Calculated properties

NaBiF6 [R-3] by BLYP => computed band gap 3.09 eV
NaCl-type CsI, +2% biaxial strain in the (111) plane by GW (G0W0@PBE) => computed band gap 5.92 eV; vs measured: unstrained CsI (Pm-3m): band gap = 6.2 eV
Pb5SSeTe3 [I4mm, #107], -0.8% uniaxial strain along [001] by DFT (LDA) => computed band gap 0.17 eV
rutile-type ZrO2 by HSE06@PBE => computed band gap 5.61 eV; vs measured: ZrO2 (phase not stated): band gap = 5.6 eV
In4GaP5 [Imm2, #44] by DFT-HSE06 => computed band gap 1.64 eV; vs measured: Ga0.2In0.8P (alloy, F-43m): band gap = 1.54 eV (single crystal, 300 K, direct, absorption)
In4Ga3As3Sb4 [Cm, #8], at 1.5 GPa by DFT (LDA) => computed band gap 0.00 eV
TaNbRu6 [P4/mmm, #123], -0.75% uniaxial strain along [100] by PW91 => computed band gap 0.00 eV
Ga2In2AsSb3 [Pm], -1% biaxial strain in the (100) plane by DFT-PBEsol => computed band gap 0.00 eV
In5GaN6 [P3m1, #156], -2% uniaxial strain along [11-20] by DFT-HSE06 => computed band gap 0.80 eV
GeSe2 [P-3m1, #164] by rev-vdW-DF2 => computed band gap 0.00 eV; vs measured: GeSe2 (amorphous): optical gap = 2.25 eV
Cu2InGaO4 [P-3m1, #164], +1.5% uniaxial strain along [0001] by HSE06+D3(BJ) => computed band gap 1.78 eV
AlB3N4 [Imm2, #44], at 1.5 GPa by r2SCAN+D3(BJ) => computed band gap 2.75 eV
CaAgAs [P63/mmc, #194], on the lattice of CaAuAs by DFT-PBEsol => computed band gap 0.00 eV
FeB-type MnB by DFT-PBE => computed band gap 0.00 eV; vs measured: band gap = 0 eV (a metal, no gap)
Mg5Se4Te [I-4m2, #119] by PBE0 => computed band gap 3.49 eV
Ni3C [Pnma], +2.4% uniaxial strain along [001] by DFT-PBEsol => computed band gap 0.00 eV
Pb2SnGeF8 [P4mm, #99], on the lattice of Ca2SnGeF8 by rVV10 => computed band gap 3.30 eV
ZrNbSi2 [Pmmm, #47], at 2.5 GPa by DFT-r2SCAN => computed band gap 0.00 eV
SrCaTi2O6 [I-42m, #121] by DFT-HSE06 => computed band gap 3.80 eV
ScGa2Al2N5 [P-1] by DFT-PBEsol => computed band gap 2.09 eV
HgCd2S2Se [Imm2], on the lattice of HgZn2S2Se by PW91 => computed band gap 0.64 eV
Sm3InN [Pm-3m, #221], +1.5% uniaxial strain along [001], other dimensions held by DFT-PBE => computed band gap 0.00 eV
t-HfO2, +2.25% biaxial strain in the (001) plane, other dimensions held by DFT (LDA) => computed band gap 4.15 eV; vs measured: unstrained HfO2 (amorphous): band gap = 5.7 eV (electron energy loss spectroscopy)
A15 V3As by B3LYP => computed band gap 0.00 eV; vs measured: band gap = 0 eV (A15, a metal, no gap)
CdZnSe2 [P-4m2] by HSE06@PBE => computed band gap 1.65 eV; vs measured: CdZnSe2 (alloy, F-43m): band gap = 2.1 eV (experimental value quoted from Adachi's 2009 compilation)
La2Ti2O7 [Fd-3m, #227], on the lattice of La2Zr2O7 by DFT (LDA) => computed band gap 2.58 eV; vs measured: unstrained La2Ti2O7 (monoclinic perovskite, P21): band gap = 3.8 eV
Ag3Bi2SbS6 [P-3m1, #164] by HSEsol => computed band gap 0.71 eV
wurtzite MgO [P63mc], +1.5% shear strain between [11-20] and [1-100] by HSE06@PBE => computed band gap 5.07 eV; vs measured: unstrained MgO (Fm-3m): band gap = 7.6 eV
Ba3HfSn2O9 [P4/mmm, #123] by LAK => computed band gap 2.60 eV
CdHgZn2S4 [P1, #1], Cm order with 54% unlike pairs by HSE06@PBE => computed band gap 1.97 eV
WMoSe2Te2 [P3m1, #156], +0.75% biaxial strain in the (0001) plane by HSE06@PBE => computed band gap 0.91 eV
BaAlSiH [P3m1], +3% biaxial strain in the (10-10) plane by DFT-PBE => computed band gap 0.55 eV